Calculations on a (110) slab of cubic GaP (7.8 Å slab) with WC yield an EA of 4.08 eV. As measured, it has an electron affinity of 3.74 eV ((110) face, photoemission ionisation energy less the band gap).

Calculations on a (11$\bar{2}$0) slab of InBPSb (P3m1) (3.9 Å slab) with WC yield an EA of 4.15 eV.

Calculations on a 2D form of AlCl₃ (C2/m, monoclinic) (1-layer) with HSE06@PBE yield an EA of 1.77 eV.

With PBE+D3(BJ), we obtain for a slab cut parallel to the (110) plane of SiO$_2$ (approximately 12 Å thick) an EA of 4.37 eV.

Calculations on a sheet of SiC (P-6m2) (2 layers) with rev-vdW-DF2 (remark: doubtful) yield an EA of 2.94 eV. Experimentally, SiC (6H, P63mc) has an electron affinity of 3.3 eV.

With HSE06@PBE, we obtain for a (100) slab of Ga$_5$P$_2$As$_3$ (Imm2) (3.9 Å slab) an EA of 3.38 eV.

Calculations on a two-dimensional (2D) nanosheet of MoSeTe (P$\bar{3}$m1) (1L) with DFT (LDA) (remark: doubtful) yield an EA of 3.77 eV.

Calculations on a (100) slab of monoclinic GaInO$_3$ (12.7 Å slab) with HSE06@PBE yield an EA of 4.54 eV.

Calculations on a two-dimensional (2D) nanosheet of Bi$_2$ZnSe$_4$ (R$\bar{3}$m) (2 ML) with PBE+D3(BJ) yield an EA of 4.73 eV.

Calculations on a two-dimensional (2D) nanosheet of 2H-MoTe$_2$ (P6$_3$/mmc) (2 ML) with DFT (LDA) yield an EA of 4.11 eV. As measured, MoTe2 (P63/mmc) has an electron affinity of 4.14 eV (film, 5.6 nm, UPS valence edge combined with the Tauc gap).

With PBE+D3(BJ), we obtain for a sheet of Sn2ZnO3 (P21/m) (2 layers) an EA of 3.14 eV.

With DFT-PBEsol, we obtain for a (010) slab of AlSc$_3$N$_4$ (C2/m) (6.2 Å slab) (remark: doubtful: the cells may differ in a second way, such as a distortion that only some of them made, so their differences needn't come from the stated change) an EA of 2.57 eV.

With PBE+D3, we obtain for a two-dimensional (2D) nanosheet of BiSb$_3$Te$_6$ an EA of 3.98 eV.

Calculations on a (11$\bar{2}$0) slab of Ga$_2$NP (P3m1) (3.5 Å slab) with PBE+D3(BJ) yield an EA of 3.06 eV.

Calculations on a two-dimensional (2D) nanosheet of Ge$_4$Se$_3$S with revPBE yield an EA of 3.25 eV.

With WC, we obtain for a slab cut parallel to the (110) plane of BP (~10 Å thick, outermost P replaced by As) an EA of 4.78 eV.

Calculations on a (11$\bar{2}$0) slab of Sn$_5$SSe$_4$ (R$\bar{3}$m) (8.4 Å slab) with DFT-PBEsol yield an EA of 3.88 eV.

With HSE06@PBE, we obtain for a sheet of SnPtS4 (P2/m) (2 layers) an EA of 4.63 eV.

With DFT (LDA), we obtain for a (010) slab of Cd$_4$BeSe$_2$Te$_3$ (Cm) (8.7 Å slab) an EA of 4.26 eV.

With LDA+U, we obtain for a (001) slab of TiGe$_2$O$_6$ (C2) (5.9 Å slab) an EA of 5.34 eV.

Calculations on a (110) slab of zinc-blende CdS (F$\bar{4}$3m) (8.4 Å slab) with HSE06@PBE yield an EA of 4.19 eV. When CdS (P63mc) is measured, the electron affinity is 4.5 eV (approximate value).

Calculations on a (11$\bar{2}$0) slab of CuSrBaO$_2$Br (R3m) (8.2 Å slab) with PBEsol+D3(BJ) yield an EA of 1.46 eV.

Calculations on a two-dimensional (2D) nanosheet of Ga$_2$TeSe (R3m) (2 ML) with r2SCAN+D3(BJ) (remark: doubtful) yield an EA of 4.45 eV.

Calculations on a (110) slab of HfSiO$_4$ (F$\bar{4}$3m) (11.6 Å slab) with DFT-PBEsol yield an EA of 4.55 eV.